Crystal; Symmetry; System; Functional; Remark; Result; measured
CsRbSiBrI₅; Imm2; +2.4% biaxial strain in the (001) plane; DFT (PBEsol); doubtful: the gap is so narrow that the bands may be inverted; average electron effective mass 0.25 m_0; -
In₄Al₂P₃Sb₃; Cm; +1.5% biaxial strain in the (001) plane; DFT (PBEsol); -; "strain energy per atom 4.197 meV/atom; average in-plane stress (tensile positive) 1.588 GPa"; -
InGaAlP₃; P3m1; -; hybrid DFT (HSE06); -; calculated band-gap energy 2.03 eV; -
cerium dioxide; I4₁/amd; -; B3LYP+D3(BJ)-ATM; -; calculated direct gap E_g,dir 3.802 eV; CeO2 (cubic fluorite, Fm-3m): smallest direct gap = 3.27 eV (powder, UV-vis absorption)
B₂NP; R3m; -; DFT (PBE); -; bulk modulus B_0 213 GPa; -
AgNiZr2F11; C2/m; -; PBE+U; -; formation energy -3.38 eV/atom; -
TiVO₄; Cmmm; +1.5% uniaxial strain along [001]; DFT (PBE); -; "density of electronic states g(E) within roughly 0.2 eV on either side of the Fermi level 0.557 states/eV per atom; spin polarization ratio near the Fermi energy 99.93 %; largest local magnetic moment (spin contribution) 0.957 Bohr magnetons; strain energy per atom 2.673 meV/atom; applied uniaxial stress (σ > 0 for tension) 5.114 GPa"; -
potassium tetrachloropalladate; P4/mmm; +3.6% biaxial strain in the (100) plane; PET-OMAD-S (machine-learned potential); -; mean atomic volume 30.2 Å³/atom; unstrained K2PdCl4 (P4/mmm): volume = 28.77 Å³/atom (diffraction)
tungstenite (tungsten disulfide); P6₃/mmc; -2.25% uniaxial strain along [11-20], other dimensions held; HSE06@PBE; -; calculated band-gap energy 1.48 eV; unstrained WS2 (P63/mmc): band gap = 1.35 eV (indirect)
MgSc₂Ga₂; P4/mbm; -; DFT (PBEsol); -; mean atomic volume 19.4 Å³/atom; volume = 20.07 Å³/atom (293 K, diffraction)
graphite (C); P63/mmc; -1.6% biaxial strain in the (0001) plane; rev-vdW-DF2; without LO-TO splitting; top zone-centre optical mode 1661 cm^-1; unstrained C (P63/mmc): highest zone-centre phonon = 1338 cm⁻¹ (polycrystal, UV Raman)
Zn4P2S; P4/mmm; -; WC; doubtful; density of electronic states g(E) within roughly 0.2 eV on either side of the Fermi level 0.300 states/eV per atom; -
GaSbS3; C2/m; -; DFT (LDA); -; formation energy -0.51 eV/atom; -
ordered Sn₀.₂₅Si₀.₇₅; P4̄m2; -; PET-OMAD-S (machine-learned potential); -; mean atomic volume 23.2 Å³/atom; -
HfSiC₂; P6₃mc; -; DFT (r2SCAN); -; mean atomic volume 13.1 Å³/atom; -
Ag₅In₄Sn; Cm; -; r²SCAN+D3(BJ); -; density of electronic states g(E) within roughly 0.2 eV on either side of the Fermi level 0.319 states/eV per atom; -
ordered Ge₀.₂₅Si₀.₇₅; P4̄m2; -; DFT (r2SCAN); -; mean atomic volume 20.7 Å³/atom; -
AlIn₄GaTe₃Se₃; -; atomically thin sheet, -1.5% biaxial strain in its plane; DFT (PBEsol); -; "directionally averaged hole effective mass (harmonic mean) 0.256 m_0; strain energy per atom 4.215 meV/atom; average in-plane stress σ_2D (+ tensile, − compressive) -1.137 N/m"; -
HfZrNb₂O₈; P4̄m2; -; SevenNet-0 (machine-learned potential); -; formation energy -2.86 eV/atom; -
CuPt-ordered Ga₀.₅Al₀.₅As; R3m; -2.25% uniaxial strain along [0001]; GFN1-xTB (tight binding); -; "strain energy per atom 3.412 meV/atom; applied uniaxial stress (σ > 0 for tension) -2.126 GPa"; -
PdPtNi₂; P4mm; on the lattice of CoPtNi2; rSCAN; -; "density of electronic states g(E) within roughly 0.2 eV on either side of the Fermi level 0.903 states/eV per atom; average Fermi velocity 3.666 10⁵ m/s; spin polarization ratio near the Fermi energy -56.38 %; largest local magnetic moment (spin contribution) 0.812 Bohr magnetons"; -
Bi2Se2Te; -; sheet, +1% biaxial strain in its plane; DFT (PBE); -; "average nearest-neighbor distance 2.974 Å; vertical distance between the top and bottom atoms 7.228 Å; shortest Te nearest-neighbour distance 3.270 Å; maximum first-shell Te–neighbour separation r_max 3.270 Å"; -
TiW; Cmmm; -1% biaxial strain in the (001) plane; DFT (PBE); without LO-TO splitting; top zone-centre optical mode 234 cm^-1; -
Sb4P3As; Amm2; on the lattice of In4P3As; DFT (PBE); -; density of electronic states g(E) within roughly 0.2 eV on either side of the Fermi level 0.420 states/eV per atom; -
Si2CSn; R3m; at 4 GPa; DFT (LDA); -; calculated band-gap energy 0.00 eV; -
GaS; P-6m2; -; DFT (LDA); -; mean atomic volume 20.7 Å³/atom; GaS (P63/mmc): volume = 21.57 Å³/atom (diffraction)
ZrSi₄GeN₈; I4̄; +1.6% biaxial strain in the (001) plane; DFT (PBE); -; "strain energy per atom 4.073 meV/atom; average in-plane stress (tensile positive) 3.757 GPa"; -
ordered Ga₁.₅Al₀.₅O₃; Cm; -; DFT (PBE); -; "lattice parameter along the a axis 12.31 Å; length of lattice vector b 3.040 Å; c-axis lattice parameter 5.838 Å; density 5.204 g/cm3; average nearest-neighbor distance 1.878 Å; lattice angle β of the conventional cell 104.0 deg"; -
CuAu-ordered InGaP2; P-4m2; +1.5% uniaxial strain along [110]; PET-OMat-S (machine-learned potential); without LO-TO splitting; top zone-centre optical mode 322 cm^-1; unstrained InGaP2 (alloy, F-43m): highest zone-centre phonon = 372 cm⁻¹ (infrared transmission)
TiNbAlC; P6̄m2; +2% uniaxial strain along [0001]; DFT (PBEsol); -; "density of electronic states g(E) within roughly 0.2 eV on either side of the Fermi level 0.343 states/eV per atom; strain energy per atom 4.171 meV/atom; applied uniaxial stress (σ > 0 for tension) 4.801 GPa"; -
delafossite copper indium oxide; R3̄m; +2.25% biaxial strain in the (11-20) plane; PW91; without LO-TO splitting; top zone-centre optical mode 591 cm^-1; unstrained CuInO2 (3-layer polytype, R-3m): highest zone-centre phonon = 678 cm⁻¹ (powder, Raman)
Ge₂TiZrO₆; P4/mmm; -; DFT (PBEsol); doubtful; directionally averaged hole effective mass (harmonic mean) 1.595 m_0; -